First-principles data

RuCoAg2Al6 (P3m1)
functional: HSEsol+SOC
computed energy gap: 0.00 eV

orthorhombic Li5NCl2 (Immm)
functional: TASK
computed energy gap: 4.37 eV

okayamalite (Ca2B2SiO7), uniaxial strain ∥ [100]: +2%, transverse dimensions constant
functional: PBE0
computed energy gap: 8.24 eV

MgHfSi2O7 (C2)
functional: sX-LDA
computed energy gap: 6.38 eV

rhombohedral Co-Ag-Cu-Al compound Co2AgCu3Al2 (R3m)
functional: r2SCAN
computed energy gap: 0.00 eV

monoclinic Sn3O4 (tin oxide) (P2_1/c), under uniaxial strain of +0.75% in the [001] direction
functional: HSE06
computed energy gap: 2.45 eV
experiment: Sn3O4 (P21/c): band gap = 2.46 eV (powder, nanostructure, UV-vis diffuse reflectance)

orthorhombic ZnAl2O4 (zinc aluminum oxide) (Cmcm)
functional: rSCAN
computed energy gap: 4.33 eV

NaSbSe2 (R-3m)
functional: r2SCAN
computed energy gap: 0.93 eV
experiment: NaSbSe2 (Fm-3m): band gap = 1.3 eV (298 K, approximate)

monoclinic C4F12O5Sb2 (C2/c), under 2 GPa
functional: HSE06+D3(BJ)
computed energy gap: 6.24 eV

rhombohedral Hf-V-Rh compound Hf2V3Rh (R-3m), biaxially strained by -0.5% in the (0001) plane
functional: HSE06
computed energy gap: 0.00 eV

pyrite-type MnTe2 (Pa-3)
functional: r2SCAN
computed energy gap: 0.00 eV

rhombohedral MgSc2HfO6 (magnesium scandium hafnium oxide) (R-3)
functional: r2SCAN
computed energy gap: 5.21 eV

monoclinic Ga2AlP3 (gallium aluminum phosphide) (Cm), under 4 GPa
functional: PBEsol+D3
computed energy gap: 1.39 eV

orthorhombic Ta-Ir-Co compound Ta2Ir5Co (Amm2)
functional: r2SCAN
computed energy gap: 0.00 eV

LaYO3 (R-3), R-3 order with 56% unlike pairs
functional: PBEsol
remark: doubtful: a label or description may not fit the structure that was computed
computed energy gap: 4.03 eV

orthorhombic La-Ag-Al compound La2Ag3Al (Fmmm)
functional: r2SCAN
computed energy gap: 0.00 eV

trigonal BaPbAu2As2 (barium lead gold arsenide) (P-3m1), (11-20) in-plane biaxial strain of +1.6%, no out-of-plane cell relaxation
functional: HSE06
computed energy gap: 0.00 eV

orthorhombic Ti2N2S (Cmc2_1), under uniaxial strain of +2% in the [001] direction
functional: evGW0@PBEsol
remark: doubtful: the step to a band edge, which was taken from another method's bands, may not hold here
computed energy gap: 3.04 eV

orthorhombic SnO (tin oxide) (Pmn2_1), shear strain of +4.5% between the [100] and [001] directions
functional: rev-vdW-DF2
computed energy gap: 1.43 eV
experiment: unstrained SnO (P4/nmm): band gap = 0.7 eV

stannite Cu2CdSiTe4 (I-42m), (110) in-plane biaxial strain of +2.4%, no out-of-plane cell relaxation
functional: HSE06
computed energy gap: 1.10 eV

NaHg (Cmcm)
functional: LDA
computed energy gap: 0.00 eV

tetragonal CeCoGeH (P4/nmm), (110) in-plane biaxial strain of -2.4%, no out-of-plane cell relaxation
functional: r2SCAN
computed energy gap: 0.00 eV

orthorhombic Lu2O3 (lutetium oxide) (Cmcm)
functional: TASK
computed energy gap: 3.91 eV
experiment: Lu2O3 (Ia-3): band gap = 5.5 eV (optical edge)

Hg4P6N12S (I-43m)
functional: evGW0@r2SCAN
computed energy gap: 3.47 eV

Ti3TaMn4 (C2/m)
functional: vdW-DF3-opt1
computed energy gap: 0.00 eV

rhombohedral Zn2V3MnO8 (zinc vanadium manganese oxide) (R-3m), (0001) in-plane biaxial strain of +1.5%, no out-of-plane cell relaxation
functional: HSE06
computed energy gap: 0.00 eV

trigonal CuZrN2 (copper zirconium nitride) (P3m1)
functional: r2SCAN
computed energy gap: 0.00 eV

tetragonal Co-Ag-Ru compound Co4AgRu5 (P4/mmm), at the lattice parameters of Co4AgAl5
functional: HSE03
computed energy gap: 0.00 eV

Cd3Zn3Se5Te (P3m1), +0.8% biaxial strain in the (0001) plane
functional: PBEsol
computed energy gap: 0.38 eV

trigonal SnPt4S3Se7 (P3m1), (0001) in-plane biaxial strain of -2.25%, no out-of-plane cell relaxation
functional: r2SCAN+D3(BJ)
computed energy gap: 0.26 eV

orthorhombic BaSiO3
functional: HSE06
computed energy gap: 6.30 eV

monoclinic HfTeSe4 (C2/m)
functional: LDA
computed energy gap: 0.56 eV